DFT results

| Formula | Symmetry | Functional | Atomic volume at 300 K with phonon contributions (PBEsol) [Å^3/atom] | experiment |
|---|---|---|---|---|
| Ga₁₂PtY₄ | #229 | PBEsol, at 300 K with vibrations | 18.38 | - |
| Cd₂Sm | #191 | PBEsol, at 300 K with vibrations | 24.18 | Cd2Sm (P-3m1): volume = 24.75 Å³/atom (diffraction) |
| B2 AlSc | #221 | PBEsol, at 300 K with vibrations | 18.98 | - |
| Mg₃Ru₂ | #213 | PBEsol, at 300 K with vibrations | 16.50 | volume = 16.68 Å³/atom (293 K, diffraction) |